DFT results

Pd7Au [#225]
functional: DFT-r2SCAN
bulk modulus: 181 GPa

Ca4As2HBr [R-3m]
functional: SCAN
volume: 25 Å³ per atom

YBiO4 [#141]
functional: LDA+U
lowest optical phonon at the zone centre (negative if imaginary): -95.86 cm⁻¹

Sn3Te2Se [#155]
functional: DFT-HSE06
volume: 30 Å³ per atom

MgFeCl6 [#148]
functional: DFT-r2SCAN
net magnetic moment: 0.5 μB per atom

Ca3In3Si2TaO14 [P321], on the lattice of Ca3Ga3Si2TaO14
functional: DFT-HSE06
computed band gap: 5.1 eV

CaAgAs [#187]
functional: GAM
formation energy: -0.3 eV per atom

monoclinic Nb12WO33, -0.5% equibiaxial strain in (100)
functional: DFT-HSE06
computed smallest direct gap: 3.683 eV
energy relative to the unstrained cell: 0.570 meV/atom
mean in-plane stress, positive in tension: -1.309 GPa

HfScIr2 [#131], uniaxial strain ε = +2.4% along [100]
functional: DFT-r2SCAN
lattice constant c: 6.617 Å
density: 14.79 g/cm³
mean distance to the nearest neighbour: 2.804 Å
shortest distance from Hf to its first shell of neighbours: 2.797 Å
longest distance from Hf to its first shell of neighbours: 2.812 Å
mean transverse strain: -1.282 %

BaAu2SnTe3Se [#1]
functional: HISS
volume: 35 Å³ per atom

Ca4SbBr5 [#12], uniaxial strain ε = +1.5% along [010]
functional: HISS
mean electron effective mass: 0.48 electron masses

CBr2Se4 [#33], uniaxial strain ε = +1.5% along [010]
functional: v2-sregTM
hole mass (harmonic mean over directions): 1.998 m_e

CsKUBr6 [#216]
functional: HISS
largest spin moment on one atom: 1.938 μB

Sn2SSe, sheet, +0.75% biaxial strain in its plane
functional: DFT-PBEsol
ionization potential: 4.4 eV

Co4InSn2Sb [I4/mmm]
functional: MACE-MPA-0 (machine-learned potential)
volume: 18 Å³ per atom

PdN2F14 [#87], +3% equibiaxial strain in (001)
functional: PET-OMAD-S+D3(BJ) (machine-learned potential)
volume: 14 Å³ per atom

VZrS2Se2 [#164], 1 GPa
functional: revTPSS
computed band gap: 0.0 eV

KMnOSe [P4/nmm]
functional: DFT-HSE06
remark: not the ground state
net magnetic moment: 1.0 μB per atom

2H-zinc selenide, uniaxial strain ε = +3% along [11-20]
functional: DFT-r2SCAN
volume: 23 Å³ per atom
measured: unstrained ZnSe (P63mc): volume = 22.39 Å³/atom (diffraction)

ZrRhAgSn [#216]
functional: LAK
remark: doubtful: so small a gap may close between the k-points
computed band gap: 0.0 eV

VZnCd2Sn3 [C2/m]
functional: DFT-r2SCAN
remark: not the ground state
density of states within about 0.2 eV of the Fermi level: 0.551 states/eV per atom
spin polarisation near the Fermi level: 25.31 %
largest spin moment on one atom: 2.615 μB

MnS [I-4m2]
functional: DFT-HSE06
mean electron effective mass: 0.93 electron masses

C4Cl3CoO4Si [#146]
functional: HSE06+D3
lattice constant a: 10.02 Å
lattice constant c: 8.972 Å
density: 1.952 g/cm³
mean distance to the nearest neighbour: 1.469 Å
shortest distance from C to its first shell of neighbours: 1.135 Å
longest distance from C to its first shell of neighbours: 1.142 Å

V8Ni [I4/mmm]
functional: MACE-MPA-0 (machine-learned potential)
volume: 13 Å³ per atom

Ba2CoPtN [P4/mmm], at 2 GPa
functional: DFT-PBEsol
net magnetic moment: 0.0 μB per atom

Ti4AlC2Te [P-6m2]
functional: DFT-PBEsol
formation energy: -0.8 eV per atom

Sn4HfS4Se6 [P3m1], on the lattice of Sn4GeS4Se6
functional: HSE06+D3
computed band gap: 1.3 eV

TiSHCl [#160], +0.8% equibiaxial strain in (0001)
functional: r2SCAN+D3(BJ)
volume: 15 Å³ per atom

Ti7Ga2O6 [#12]
functional: DFT-r2SCAN
volume: 12 Å³ per atom

Sr3RuFe2S9 [P-3m1]
functional: DFT-r2SCAN
density of states within about 0.4 eV of the Fermi level: 0.539 states/eV per atom
spin polarisation near the Fermi level: -43.28 %
largest spin moment on one atom: 3.371 μB

monoclinic calcium carbide-III
functional: DFT-PBEsol
shortest distance from Ca to another atom: 2.541 Å

CePt2Zn3 [#191]
functional: DFT-r2SCAN
density of states within about 0.2 eV of the Fermi level: 1.264 states/eV per atom
spin polarisation near the Fermi level: 61.75 %
largest spin moment on one atom: 0.647 μB